DFT results

1. cubic PuSi (plutonium monosilicide) (space group Pm-3m, no. 221): HSE06 hybrid DFT net magnetic moment 2.6 μB per atom [measured: PuSi (Pnma): saturation moment per atom = 0.165 μB (saturation magnetisation)]
2. orthorhombic barium palladium arsenide Ba2Pd3As3 (space group Immm, no. 71): HSE06 hybrid DFT density of states within about 0.4 eV of the Fermi level 0.255 states/eV per atom
3. monoclinic Al5P2As2Sb (space group C2, no. 5), on the lattice of Ga5P2As2Sb: DFT (PBEsol) elastic Debye temperature 395.9 K
4. orthorhombic ordered Sn0.25Si0.75O2 (space group Immm, no. 71), -1.5% uniaxial strain along [100]: DFT (PBEsol) hole mass (harmonic mean over directions) 1.343 m_e, energy relative to the unstrained cell 3.347 meV/atom, uniaxial stress, positive in tension -7.843 GPa